First-principles data

## tetragonal AgInSi (No. 107)
PW91 results
energy of formation: 0.3 eV per atom

## tetragonal Na<sub>2</sub>Al<sub>2</sub>SiAs (No. 99)
PET-OMat-S (machine-learned potential) results
bulk modulus: 34 GPa

## cubic TmCd (No. 221)
GGA-PBE results
density: 8.633 g/cm³
mean distance to the nearest neighbour: 3.276 Å
lattice constant a: 3.782 Å
mean distance from the Cd site to its 8 nearest neighbours: 3.276 Å
measured: a = 3.66 Å

## cubic V (No. 229)
LDA results
density of states within about 0.2 eV of the Fermi level: 1.776 states/eV per atom
mean Fermi velocity: 3.952 10⁵ m/s
Drude plasma energy (mean over directions): 8.170 eV
resistivity times mean free path, ρλ (mean over directions): 3.469 10⁻¹⁶ Ω m²
measured: plasma energy 4.9 eV (295 K, Drude fit)

## RhPt (P4/mmm)
PW91 results
density of states within about 0.2 eV of the Fermi level: 1.721 states/eV per atom

## HfTaNbTiO8 (Cmm2)
BLYP results
net moment: 0.1 μB per atom

## monoclinic ordered Mg<sub>0.375</sub>Zn<sub>0.625</sub>O (No. 6), Pm order with 46% unlike pairs
optB88-vdW results
volume: 12 Å³ per atom

## tetragonal LuBi<sub>2</sub>O<sub>4</sub>Cl (No. 123)
PBE+U results
hole mass (harmonic mean over directions): 0.881 m_e